formula & space group & method & remark & cell volume per atom [Å3/atom] & expt. \\
\hline
HGaO2 & P213 & MACE-MPA-0 (machine-learned potential) & - & 7.7 & HGaO2 (Pnma): volume 8.22 Å³/atom (293 K, diffraction) \\
Sn2CGe & P3m1, no. 156 & PBE & - & 22.6 & - \\
ideal beta-cristobalite germanium dioxide & Fd-3m, no. 227 & PBE & doubtful & 21.3 & GeO2 (P42/mnm): volume 9.26 Å³/atom (diffraction) \\
SnSiGe2O8 & P-1, no. 2 & r²SCAN & - & 9.6 & - \\